Compound & Space group & Case & Theory & Remark & Result & measured \\
\hline
zinc-blende CdTe & F-43m & - & PET-OMAD-S+D3(BJ) (machine-learned potential) & without LO-TO splitting & highest zone-center phonon frequency 154 cm⁻¹ & highest zone-centre phonon = 141 cm⁻¹ (Raman scattering) \\
Sn3Ge2SiN8 & Pm & +1% biaxial strain in the (001) plane & r²SCAN & - & volume 14.2 Å³ per atom & - \\
barium aluminum zirconium oxide BaAl$_2$ZrO$_6$ & R32 & - & RPBE & - & hole mass (harmonic mean over directions) 1.112 m_e & - \\
intermetallic MnFe$_2$Ni$_3$ & P4/mmm & +0.5% biaxial strain in the (001) plane & MEAM (force field) & - & volume 11.6 Å³ per atom & - \\
calcium fluoride & Fm-3m & -2.4% biaxial strain in the (001) plane & rev-vdW-DF2 & - & volume 13.3 Å³ per atom & unstrained CaF2 (Fm-3m): volume = 13.50 Å³/atom (100 K, diffraction) \\
silver lithium tantalum oxide AgLiTa$_2$O$_6$ & Cmmm & on the lattice of NaLiTa2O6 & GGA-PBEsol & - & hole mass (harmonic mean over directions) 0.820 m_e & - \\
rubidium gadolinium copper selenide RbGd$_2$CuSe$_4$ & Cmcm & - & PBE+U & - & net magnetic moment 0.00 μB per atom & - \\
NbTeF$_2$ & P4/mmm & +3.6% biaxial strain in the (001) plane, other dimensions held & GGA-PBEsol & - & mean distance to the nearest neighbour 2.243 Å; shortest distance from Nb to its first shell of neighbours 2.095 Å; longest distance from Nb to its first shell of neighbours 2.095 Å & - \\
Ge2InSbTe5 & P3m1 & +1% uniaxial strain along [11-20] & rev-vdW-DF2 & - & calculated band gap 0.00 eV & - \\
Al2SiO5 & C2/c & - & GGA-PBEsol & - & energy relative to the P-1 structure 54.03 meV/atom & - \\
titanium mononitride & - & - & DFT-LDA & - & bulk modulus 319 GPa & bulk modulus = 325 GPa (cubic) \\
wurtzite BeTe & P63mc & -2.25% biaxial strain in the (0001) plane, other dimensions held & GW (G0W0@PBEsol) & doubtful: the step to a band edge, which was taken from another method's bands, may not hold here & calculated band gap 2.63 eV & unstrained BeTe (F-43m): band gap = 2.8 eV \\